Simulation summary

- CoNi [Pm-3m, No. 221]: RPA@PBEsol (remark: doubtful: it includes the strain energy of another functional's geometry) ΔE_f 0.1 eV/atom
- AgMo4 [I4/m, No. 87]: DFT-r2SCAN a-axis lattice constant 7.070 Å, unit-cell parameter c 3.195 Å, ρ_calc 10.22 g cm⁻³, average distance from each atom to its closest neighbor 2.705 Å
- Hf4S9SeSn [P3m1, No. 156]: rev-vdW-DF2 reciprocal of the direction-averaged inverse hole effective mass 0.304 m_0
- CoPd2Sb8 [P-1, No. 2]: DFT-PBEsol mean density of states in a window of roughly ±0.4 eV centred on E_F 0.433 states/eV per atom
- rhombohedral S, pressure: 0.5 GPa: r²SCAN+D3(BJ) (remark: without LO-TO splitting) highest-frequency Γ mode without LO–TO splitting 475 cm^-1; vs measured: S (R-3) at ambient pressure: highest zone-centre phonon = 471 cm⁻¹ (183 K, Raman)
- GeSi5 [P-3m1], -2% uniaxial strain along [0001]: GFN1-xTB (tight binding) (remark: doubtful: the gap is so narrow that the bands may be inverted) electron effective mass m* 0.34 m_0
- C2La [C2/c, No. 15]: DFT-r2SCAN mean density of states in a window of roughly ±0.2 eV centred on E_F 0.309 states/eV per atom, Hill shear modulus 37.24 GPa, E_VRH 97.51 GPa, Poisson's ratio ν_H in the Hill approximation 0.309, polycrystalline P-wave velocity 5.083 km s⁻¹, transverse acoustic velocity v_T in polycrystalline form 2.671 km s⁻¹
- Cl5Sb [P21/c, No. 14]: vdW-DF3-opt2 calculated minimum direct energy gap 1.573 eV
- C3H8ClNO4 [P21/c, No. 14], pressure: 2 GPa: r²SCAN+D3(BJ) electron effective mass m* 1.31 m_0
- ordered Hf0.75Ti0.25Fe [P4/mmm, No. 123]: DFT-PBEsol K_0 192 GPa
- Mg2O4Si [P-3m1, No. 164], biaxial ε_∥ = -0.8%, (0001) plane: DFT-PBEsol reciprocal of the direction-averaged inverse hole effective mass 3.272 m_0, elastic strain energy 1.192 meV per atom, mean in-plane stress σ_∥ (positive = tensile) -1.944 GPa
- K2PdS2 [Pbam, No. 55]: DFT-PBEsol (remark: without LO-TO splitting) highest-frequency Γ mode without LO–TO splitting 326 cm^-1
- Al2Au2S3Se [C2, No. 5]: DFT-HSE06 calculated minimum direct energy gap 2.615 eV, reciprocal of the direction-averaged inverse hole effective mass 0.790 m_0
- Co3Mn2Si [P63/mmc, No. 194]: DFT-PBEsol lowest Γ-point phonon frequency excluding acoustic modes (imaginary reported as negative) 105.1 cm^-1
- MoS8SnTi2 [Pmm2, No. 25], cell parameters taken from Ti2VMoS8: DFT (LDA) mean density of states in a window of roughly ±0.4 eV centred on E_F 0.489 states/eV per atom
- C2NiU [P4/nmm, No. 129]: rVV10 mean density of states in a window of roughly ±0.2 eV centred on E_F 1.067 states/eV per atom, spin polarization around the Fermi energy 14.97 %, maximum local spin moment 0.785 Bohr magnetons